Computed values

Fe incorporated on the Mo sublattice (site 1 of 3) in ordered MoS₁.₅Se₀.₅ (P6̄m2, hexagonal) (1/12 substitution) was studied in MACE-MPA-0+D3(BJ) (machine-learned potential), where its ΔE_sub equals 2.09 eV.

the (100) α-PbO2-type tin dioxide surface (t_film = 9.6 Å) was studied in DFT-r2SCAN (remark: doubtful: it includes the strain energy of another functional's geometry), where its E_surf equals 1.84 J/m^2.

Within DFT-PBE, the (112̄0) NiFe surface (P6̄m2, hexagonal) (t_film = 6.2 Å) (remark: doubtful: it includes the strain energy of another functional's geometry) is found to have an E_surf of 2.56 J/m^2.

Neutral S on the Sb site in KSbS₂ (C2/c, monoclinic) (32-atom cell, chemical potentials of the pure elements) was studied in PET-OMat-S (machine-learned potential), where its formation energy E_f equals 1.76 eV.

the (112̄0) α-lithium nitride surface (t_film = 12.6 Å) was studied in PBE+D3, where its electron affinity equals 2.87 eV.

Measurements on Au (fcc, Fm-3m) find a mean surface energy of 1.4 J/m² (solid surface tension). The (0001) surface of hcp Au (P63/mmc) (17.0 Å film) was studied in DFT-PBEsol, where its E_surf equals 0.95 J/m^2.

the (001) TiGe₂O₆ surface (C2, monoclinic) (t_film = 5.8 Å) was studied in HSEsol, where its calculated smallest direct gap equals 4.144 eV.

Within DFT-r2SCAN, neutral Fe on the Mn site in MnPtFe₆ (P4/mmm, tetragonal) (supercell of 32 atoms) is found to have a density of electronic states g(E) within roughly 0.4 eV on either side of the Fermi level of 0.736 states/eV per atom, a spin polarization around the Fermi energy of -52.62 %, a total spin moment per cell of 80.03 μB and a largest local magnetic moment (spin contribution) of 3.180 μB.

the (110) cubic aluminum phosphide surface (t_film = 17.4 Å) was studied in PW91, where its ionisation energy equals 5.78 eV.

Sb4S3Te3 (C2/m) was studied in SevenNet-l3i5 (machine-learned potential), where its bulk modulus equals 14 GPa.

When the (110) surface of ZnTe (F-43m) is measured, the ionisation energy is 5.76 eV ((110) face). the (110) cubic zinc telluride surface (t_film = 17.5 Å) was studied in DFT-r2SCAN, where its ionisation energy equals 5.41 eV.

the (001) alpha-trititanium pentoxide surface (t_film = 14.6 Å) was studied in DFT-PBE, where its density of electronic states g(E) within roughly 0.2 eV on either side of the Fermi level equals 0.478 states/eV per atom.

The (11-20) surface of Y2ScAlN4 (R3m) (6.5 Å film) was studied in DFT (LDA), where its calculated E_gap equals 1.20 eV.

TiSiO4 (Cmmm) was studied in DFT-PBE, where its electron effective mass equals 0.83 m_e.

Within PET-MAD-S 1.6 (machine-learned potential), PtPdGeSi (Pmn2₁, orthorhombic) is found to have a lowest zone-centre optic mode frequency (negative when imaginary) of 62.10 1/cm.

Within DFT-PBE, the (101̄0) HfTa₂C₃ surface (P3̄m1, trigonal) (t_film = 11.0 Å) is found to have a density of electronic states g(E) within roughly 0.2 eV on either side of the Fermi level of 0.293 states/eV per atom.